compound & space group & case & expt. & theory & remark & result \\
\hline
tetragonal ThSiSe & I4/mmm & strained +4.5% in shear between [110] and [001] & - & PBEsol & - & density of states within about 0.2 eV of the Fermi level 0.169 states/eV per atom; energy relative to the unstrained cell 8.729 meV/atom; shear stress 2.728 GPa \\
Cu2Ga2STe3 & C2 & - & - & N12 & - & transverse speed of sound in a polycrystal 2.214 km/s; elastic Debye temperature 252.8 K \\
Cs4BaSr3Bi4 & I-42m & -0.8% biaxial strain in the (001) plane & - & r2SCAN & without LO-TO splitting & highest zone-center phonon 135 cm⁻¹ \\
tetragonal MgCdSc₈Zr₂ & I4/mmm & (110) plane strained biaxially by -0.8% & - & HISS & - & density of states within about 0.4 eV of the Fermi level 0.957 states/eV per atom; energy relative to the unstrained cell 1.429 meV/atom; mean in-plane stress, positive in tension -1.196 GPa \\
hexagonal RhRu₃ & P6₃/mmc & - & - & HSE06 & - & theoretical band gap 0.00 eV \\
trigonal BeCaSSe & P3m1 & - & - & PBEsol & - & hole mass (harmonic mean over directions) 1.109 m_e \\
AgInGa & Ima2 & - & - & r2SCAN & - & volume 20.2 Å³ per atom \\
tetragonal zinc aluminum selenide & I4̄2m & - & ZnAl2Se4 (I-4): volume = 23.58 Å³/atom (diffraction) & PBEsol & - & volume 23.4 Å³ per atom \\
tetragonal LuLi₂GaS₄ & I4̄ & - & - & PET-OMat-S (machine-learned potential) & - & bulk modulus 38 GPa \\
orthorhombic Zr₃MoSi₂Ge₂ & Pmm2 & - & - & HSE06 & - & formation energy -0.44 eV per atom \\
CoB & Pnma & +3% biaxial strain in the (010) plane & - & MACE-MPA-0 (machine-learned potential) & without LO-TO splitting & highest zone-center phonon 711 cm⁻¹ \\
rhombohedral BeZnSeTe & R3m & uniaxial [11̄00] strain of +4.5% & - & PBEsol & without LO-TO splitting & highest zone-center phonon 514 cm⁻¹ \\
trigonal Cs₂RbCl₃ & P3̄m1 & - & - & sX-LDA & - & theoretical band gap 5.48 eV \\
B2 NiMn & Pm3̄m & uniaxial [110] strain of -0.8% & - & HSE06 & - & magnetic moment 2.50 μB per atom \\
orthorhombic Y₄Se₃SCl₄ & Fmm2 & strained +1.5% in shear between [100] and [001] & - & r2SCAN+D3(BJ) & without LO-TO splitting & highest zone-center phonon 281 cm⁻¹ \\
rock-salt ZnO & Fm-3m & -1% uniaxial strain along [001] & - & AM05 & - & lowest optical phonon at the zone centre (negative if imaginary) 191.2 cm⁻¹ \\
cubic Co₃Si & Pm3̄m & (111) plane strained biaxially by +1.5% & - & AM05 & - & lowest optical phonon at the zone centre (negative if imaginary) 188.5 cm⁻¹ \\
monoclinic CaBiS₃ & C2/m & - & - & PBEsol & without LO-TO splitting & highest zone-center phonon 390 cm⁻¹ \\
cubic HfRuFe₄ & F4̄3m & - & - & PBEsol & - & elastic constant C44 109.8 GPa; largest spin moment on one atom 1.924 μB; Poisson's ratio (Hill average) 0.267; longitudinal speed of sound in a polycrystal 5.251 km/s; transverse speed of sound in a polycrystal 2.958 km/s; elastic Debye temperature 420.4 K \\
rhombohedral InBiO₃ & R3̄ & - & - & PBEsol & - & lowest optical phonon at the zone centre (negative if imaginary) 93.43 cm⁻¹; mean lattice thermal conductivity at 300 K 3.311 W/(m K); lattice thermal conductivity across the c axis at 300 K 3.709 W/(m K); lattice thermal conductivity along the c axis at 300 K 2.517 W/(m K); mean lattice thermal conductivity at 300 K with a single isotope of each element 3.312 W/(m K) \\
cubic ScAlIn & F4̄3m & - & - & HSE06 & - & volume 22.9 Å³ per atom \\
tetragonal Sc₂Sb & P4/nmm & - & - & r2SCAN+D3(BJ)+SOC & - & density of states within about 0.4 eV of the Fermi level 0.783 states/eV per atom \\
HfZrTi2Si4 & Pm & - & - & PBEsol & - & elastic Debye temperature 532.2 K \\
tetragonal LaTi₂In₃ & P4/mmm & - & - & PET-OMat-S (machine-learned potential) & - & volume 23.2 Å³ per atom \\
La2ZnO2 & I4/mmm & - & - & PBEsol & doubtful & resistivity from phonons at 300 K (in the basal plane) 64.30 μΩ cm; electrons' mean free path at 300 K 3.334 nm \\
ZrSi3C4 & P-4m2 & on the lattice of TiSi3C4 & - & HSE06 & - & theoretical smallest direct gap 1.622 eV \\
orthorhombic CoCuPt₈ & Cmmm & - & - & LDA & - & density of states within about 0.2 eV of the Fermi level 1.672 states/eV per atom; spin polarisation near the Fermi level -16.65 %; largest spin moment on one atom 1.762 μB \\
orthorhombic zinc metavanadate & Amm2 & (001) plane strained biaxially by +1% & unstrained ZnV2O6 (C2): volume = 11.07 Å³/atom (diffraction) & WC & - & volume 14.9 Å³ per atom \\
orthorhombic Zr₆Mn₂FeRh₃ & Cmmm & - & - & MACE-MPA-0 (machine-learned potential) & - & transverse speed of sound in a polycrystal 2.483 km/s; elastic Debye temperature 322.9 K \\
hexagonal Ti₄Al₃ & P6/mmm & - & - & r2SCAN & - & phonon-limited resistivity at 300 K 23.4 μΩ cm \\
rhombohedral CuGePSe & R3m & - & - & OFR2 & - & volume 20.1 Å³ per atom \\
tetragonal NaYW₂O₈ & I4̄ & - & - & HSE06 & - & theoretical smallest direct gap 5.545 eV \\